monoclinic In2Ga4AsSb5 [Pm, monoclinic] by DFT-LDA (remark: doubtful: it includes the strain energy of another functional's geometry) => formation enthalpy -0.1 eV per atom
trigonal lithium iodate [P3, trigonal], Si substitutional on I (Si_I), on 1 of 6 sublattice sites by DFT-LDA => theoretical largest eigenvalue gap in the neighborhood of the Fermi level 3.372 eV, theoretical energy separation between the highest filled and lowest empty states 0.000 eV [observed: undoped LiIO3 (P63): band gap = 4.43 eV (experimental indirect gap at room temperature)]